Calculated properties

We ran PBEsol on ordered CaAuMg₀.₅Zn₁.₅Ga (space group C2) and found that its average volume per atom is 19.3 Å³ per atom. We ran PBEsol on InPd₄BiSb₂ (space group Imm2) and found that its average volume per atom is 20.4 Å³ per atom. When Ba₂ZnBi₂ (space group Cmc2₁) is calculated with PBEsol, the average volume per atom is 36.9 Å³ per atom. In experiments on Ba2ZnBi2 (Ibam), the volume is 36.96 Å³/atom (200 K, diffraction). When Co7Cu (space group Imm2) is calculated with r2SCAN, the average volume per atom is 10.8 Å³ per atom. We ran WC on Ba₂PbPdO₄ (space group I4/mmm) and found that its average volume per atom is 17.3 Å³ per atom. We ran HSE06 on SbPS₄ (space group C222₁) and found that its average volume per atom is 26.8 Å³ per atom. Experiment gives SbPS4 (P-1) a volume of 25.58 Å³/atom (293 K, diffraction). When Zr₆N₅O (space group C2/m) is calculated with r2SCAN, the average volume per atom is 12.1 Å³ per atom. We ran Stillinger-Weber (force field) on ordered Cd₀.₈Zn₀.₂S₀.₂Te₀.₅Se₀.₃ (space group C2) and found that its average volume per atom is 29.0 Å³ per atom. We ran HSE12s on Ag₂Au₆Sn (space group Imm2) and found that its average volume per atom is 18.2 Å³ per atom. When Ti3Rh3Pt3CuPd2 (space group P-1) is calculated with r2SCAN, the average volume per atom is 14.3 Å³ per atom. We ran vdW-DF2 on CaPd3Al2 (space group P6/mmm) and found that its average volume per atom is 19.3 Å³ per atom. When Ta₄Mn (space group I4/m) is calculated with MACE-MPA-0 (machine-learned potential), the average volume per atom is 16.6 Å³ per atom. When BaI₄ (space group P1̄) is calculated with PBEsol, the average volume per atom is 44.9 Å³ per atom. When TiSnSb (space group Fddd) is calculated with r²SCAN+D3(BJ)-ATM, the average volume per atom is 21.5 Å³ per atom. When it is measured, the volume is 21.56 Å³/atom (diffraction). We ran PBEsol on Ti3Au3Zn3AlGa2 (space group P-1) and found that its average volume per atom is 15.3 Å³ per atom. We ran PBEsol on HfTiGe (space group P6̄2m) and found that its average volume per atom is 17.3 Å³ per atom. We ran MACE-MPA-0 (machine-learned potential) on Ti3Mo2 (space group R-3m) and found that its average volume per atom is 16.2 Å³ per atom. When V₃GaN (space group Cmcm) is calculated with r2SCAN, the average volume per atom is 11.8 Å³ per atom. We ran rev-vdW-DF2 on GeI₂ (space group P3̄m1) and found that its average volume per atom is 36.1 Å³ per atom. Measurements on GeI2 (P-6m2) find a volume of 32.94 Å³/atom (diffraction). We ran EAM (force field) on WCo₅ (space group P6̄2m) and found that its average volume per atom is 11.9 Å³ per atom. We ran r2SCAN on Zr₂ZnC (space group Cmcm) and found that its average volume per atom is 16.4 Å³ per atom. We ran PBEsol on FePt₅ (space group C2/m) and found that its average volume per atom is 14.6 Å³ per atom. We ran Stillinger-Weber (force field) on Hg5SeTe4 (space group I-4) and found that its average volume per atom is 32.5 Å³ per atom. When HfZrTaTeSe5 (space group Cm) is calculated with r²SCAN+rVV10, the average volume per atom is 25.3 Å³ per atom.